Compound & Symmetry & System & Method & Result & experimental value \\
\hline
AuNb$_2$C & No. 194 & (11$\bar{2}$0)-plane biaxial strain: +2% & DFT-r2SCAN & a-axis length 3.196 angstrom; c 14.10 angstrom; mass density 10.72 g/cc; mean nearest-neighbour distance 2.371 angstrom; minimum distance from Nb to its nearest neighbors 2.175 angstrom; longest center-to-vertex distance in the Nb coordination polyhedron 2.208 angstrom & unstrained AuNb2C (P63/mmc): a = 3.175, c = 14.062 Å (powder, X-ray diffraction) \\
RhIr$_2$Fe & No. 119 & - & DFT-PBEsol & a-axis length 3.758 angstrom; c 7.515 angstrom; mass density 16.99 g/cc; mean nearest-neighbour distance 2.657 angstrom & - \\
MoNi5 & P-62m & at 15 GPa & DFT-r2SCAN & a-axis length 4.288 angstrom; c 3.995 angstrom; mass density 10.16 g/cc; mean nearest-neighbour distance 2.444 angstrom; minimum distance from Mo to its nearest neighbors 2.476 angstrom; longest center-to-vertex distance in the Mo coordination polyhedron 2.486 angstrom & - \\
ordered PbSe$_{0.5}$S$_{0.5}$ & No. 123 & (001)-plane biaxial strain: -1.5% & DFT-r2SCAN & a-axis length 4.237 angstrom; c 6.101 angstrom; mass density 7.968 g/cc; mean nearest-neighbour distance 2.996 angstrom; minimum distance from S to its nearest neighbors 2.996 angstrom; longest center-to-vertex distance in the S coordination polyhedron 3.050 angstrom & - \\
AlInCu$_2$O$_4$ & No. 10 & (100)-plane biaxial strain: +0.5% & DFT-r2SCAN & a-axis length 5.396 angstrom; b-axis lattice constant 3.074 angstrom; c 6.018 angstrom; mass density 5.840 g/cc; mean nearest-neighbour distance 1.894 angstrom; minimum distance from O to its nearest neighbors 1.845 angstrom & - \\
B1 aluminium nitride & - & - & DFT-HSE06 & a-axis length 4.031 angstrom; mass density 4.157 g/cc; mean nearest-neighbour distance 2.015 angstrom; minimum distance from Al to its nearest neighbors 2.015 angstrom; longest center-to-vertex distance in the Al coordination polyhedron 2.015 angstrom & a = 4.045 Å (rock-salt (B1), X-ray powder diffraction); AlN (phase not stated): density = 3.26 g/cm³ (298 K, hexagonal) \\
Mg2Cd3Hg3Se2Te6 & P1 & - & DFT-HSE06 & a-axis length 8.728 angstrom; b-axis lattice constant 8.726 angstrom; c 9.085 angstrom; mass density 5.944 g/cc; mean nearest-neighbour distance 2.736 angstrom & - \\
Sn$_2$MoNb$_5$ & No. 115 & (001)-plane biaxial strain: -2% & DFT-r2SCAN & a-axis length 5.151 angstrom; c 5.354 angstrom; mass density 9.327 g/cc; mean nearest-neighbour distance 2.652 angstrom; minimum distance from Nb to its nearest neighbors 2.519 angstrom; longest center-to-vertex distance in the Nb coordination polyhedron 3.275 angstrom & - \\
Hf$_3$Sc$_2$YN$_6$ & No. 12 & (010)-plane biaxial strain: +3% & DFT-r2SCAN & a-axis length 5.755 angstrom; b-axis lattice constant 9.541 angstrom; c 5.787 angstrom; mass density 8.843 g/cc; mean nearest-neighbour distance 2.262 angstrom; minimum distance from N to its nearest neighbors 2.214 angstrom & - \\
Hg$_3$SeTe$_2$ & No. 119 & - & DFT-PBEsol & a-axis length 4.538 angstrom; c 19.07 angstrom; mass density 7.912 g/cc; mean nearest-neighbour distance 2.752 angstrom; minimum distance from Te to its nearest neighbors 2.810 angstrom; longest center-to-vertex distance in the Te coordination polyhedron 2.812 angstrom & - \\
NiAs-type aluminium arsenide & - & - & DFT-r2SCAN & a-axis length 3.761 angstrom; c 5.901 angstrom; mass density 4.681 g/cc; mean nearest-neighbour distance 2.625 angstrom; minimum distance from As to its nearest neighbors 2.625 angstrom; longest center-to-vertex distance in the As coordination polyhedron 2.625 angstrom & AlAs (F-43m): density = 3.7 g/cm³ \\
TaLaN$_2$O & No. 69 & +3% axial strain in the [100] direction & DFT-r2SCAN & a-axis length 8.153 angstrom; b-axis lattice constant 7.978 angstrom; c 8.227 angstrom; mass density 9.033 g/cc; mean nearest-neighbour distance 2.159 angstrom; minimum distance from O to its nearest neighbors 2.092 angstrom & - \\
C$_4$H$_8$N$_{10}$O$_8$ & No. 2 & pressure: 1 GPa & r2SCAN+D3(BJ) & a-axis length 5.694 angstrom; b-axis lattice constant 7.177 angstrom; c 7.965 angstrom; mass density 1.984 g/cc; mean nearest-neighbour distance 1.197 angstrom; minimum distance from C to its nearest neighbors 1.311 angstrom & C4H8N10O8 (P-1): a = 5.769, b = 7.321, c = 8.406 Å (single crystal, 296 K, single-crystal X-ray diffraction, on the paper's own axes) \\
Au2Al2C3 & R3m & at 3 GPa & DFT-r2SCAN & a-axis length 3.372 angstrom; c 27.94 angstrom; mass density 8.761 g/cc; mean nearest-neighbour distance 1.994 angstrom; minimum distance from Al to its nearest neighbors 1.953 angstrom; longest center-to-vertex distance in the Al coordination polyhedron 2.101 angstrom & - \\
Ag$_2$EuSi$_2$ & No. 139 & (110)-plane biaxial strain: -0.8% & DFT-PBEsol & a-axis length 4.208 angstrom; c 10.42 angstrom; mass density 7.627 g/cc; mean nearest-neighbour distance 2.576 angstrom; minimum distance from Eu to its nearest neighbors 3.167 angstrom; longest center-to-vertex distance in the Eu coordination polyhedron 3.349 angstrom & unstrained Ag2EuSi2 (I4/mmm): a = 4.17, c = 11.14 Å (diffraction) \\
SnPb$_4$S$_3$Se$_2$ & No. 139 & pressure: 1 GPa & DFT-r2SCAN & a-axis length 4.244 angstrom; c 29.95 angstrom; mass density 7.397 g/cc; mean nearest-neighbour distance 2.948 angstrom; minimum distance from Pb to its nearest neighbors 2.926 angstrom; longest center-to-vertex distance in the Pb coordination polyhedron 3.091 angstrom & - \\